DFT results

Crystal, Symmetry, System, lab value, Theory, Volume [Å³/atom]
VAlO3, R32, +1.5% biaxial strain in the (0001) plane, -, DFT-PBEsol, 9.4
MoWNbSi6, "Imm2, #44", -, -, DFT-PBE, 14.0
WTiO5, "Amm2, #38", +1.5% isotropic strain within the (100) plane, -, MACE-MPA-0 (machine-learned potential), 13.9
HfZr3O8, "Pmm2, #25", -, -, DFT-r2SCAN, 11.2
nickel titanium austenite, -, -, TiNi (P21/m): volume 13.64 Å³/atom (diffraction), DFT-PBEsol, 13.1
AlB5As6, "Amm2, #38", -, -, GFN1-xTB (tight binding), 18.1
V2BiTaLi4O12, "R3, #146", +1.6% isotropic strain within the (0001) plane, -, DFT-PBEsol, 10.4
ZnCdAsI, "R3m, #160", -1% isotropic strain within the (0001) plane, -, PET-OMAD-S (machine-learned potential), 30.0
AlScGaInO6, "Cm, #8", at p = 5 GPa, -, DFT-PBE, 11.8
Sc3InAl2N6, Amm2, -, -, PET-MAD-S 1.6 (machine-learned potential), 12.4
SnSiO4, C2, +1% biaxial strain in the (010) plane, -, MACE-MPA-0 (machine-learned potential), 19.0
TiZr2NbO8, "P-4m2, #115", -, -, MACE-MPA-0 (machine-learned potential), 11.2